PBEsol run on GaAlPAs in Pmm2, under uniaxial strain of -0.8% in the [010] direction (remark: doubtful) finished: static dielectric constant = 12
r²SCAN run on Al3P2As in P3m1, at the lattice parameters of Ga3P2As finished: static dielectric constant = 10
PBEsol run on rutile TiO2 in P4_2/mnm, -1.2% (100) biaxial strain finished: static dielectric constant = 247; vs lab value: unstrained TiO2 (rutile, P42/mnm): static permittivity = 100 (298 K)
PBEsol run on rocksalt NaCl finished: static dielectric constant = 6; vs lab value: static permittivity = 6.12 (293 K)
r²SCAN run on Li2PNO2 in Cmc2_1, +3% biaxial strain parallel to (010), zero out-of-plane strain finished: static dielectric constant = 7
PBE+D3(BJ) run on W3S5Se in Cm (remark: doubtful) finished: static dielectric constant = 12
PBEsol run on NaZnP (sodium zinc phosphide) in P4/nmm (remark: doubtful) finished: static dielectric constant = 17
PBE run on PbSnO3 (lead tin oxide) in R32 finished: static dielectric constant = 24; vs lab value: PbSnO3 (phase not stated): static permittivity = 12 (ceramic, 293 K, at 1 MHz)
PBEsol run on CdZnSe2 (cadmium zinc selenide) in P3m1 (remark: doubtful) finished: static dielectric constant = 11
PBEsol run on MgZnO2 in P4/mmm, +1.5% uniaxial strain along [110] finished: static dielectric constant = 17
PBE+D3(BJ) run on Mo2S3Se in P3m1, +1% uniaxial strain along [11-20], other dimensions held (remark: doubtful) finished: static dielectric constant = 14
r2SCAN+D4 run on Cu2AlGaS4 (copper aluminum gallium sulfide) in I-4, -3% (001) biaxial strain finished: static dielectric constant = 9
PBEsol run on hexagonal diamond Si in P6_3/mmc, -0.75% (0001) biaxial strain (remark: doubtful) finished: static dielectric constant = 13; vs lab value: unstrained Si (phase not stated): static permittivity = 11.7 (11 K, at 1 MHz)
PBE+D3(BJ) run on HfZrI8 in P2 finished: static dielectric constant = 8
PBEsol run on perovskite KZnF3 finished: static dielectric constant = 10; vs lab value: static permittivity = 8.6 (single crystal, infrared reflectivity at room temperature)
PBEsol run on AlNbO4 (aluminum niobium oxide) in Pbcn, +1.2% (001) biaxial strain finished: static dielectric constant = 76; vs lab value: unstrained AlNbO4 (C2/m): static permittivity = 12 (ceramic, at microwave frequency)
PBEsol run on rocksalt SrTe in Fm-3m finished: static dielectric constant = 12
LDA run on SnS2 (tin sulfide) in I-42d finished: static dielectric constant = 12; vs lab value: SnS2 (P-3m1): static permittivity = 17.8 (in the basal plane)
PBEsol run on InScN2 (indium scandium nitride) in P3m1 finished: static dielectric constant = 13
PBEsol run on Mg2Cd3S4Te in I-4m2 (remark: doubtful) finished: static dielectric constant = 9
PBE+D3(BJ) run on Ga2SeS in P6_3mc, -0.75% (0001) biaxial strain finished: static dielectric constant = 9
PBEsol run on ilmenite CdTiO3 in R-3, +2% biaxial strain in the (0001) plane, other dimensions held finished: static dielectric constant = 25; vs lab value: unstrained CdTiO3 (R-3): static permittivity = 27 (powder, in the basal plane, infrared reflectance)
PBE run on wurtzite ZnS in P6_3mc, B4-type starting model finished: static dielectric constant = 9; vs lab value: ZnS (cubic, F-43m): static permittivity = 8.4
PBEsol run on B3NP2 in Imm2, +3% (100) biaxial strain (remark: doubtful) finished: static dielectric constant = 10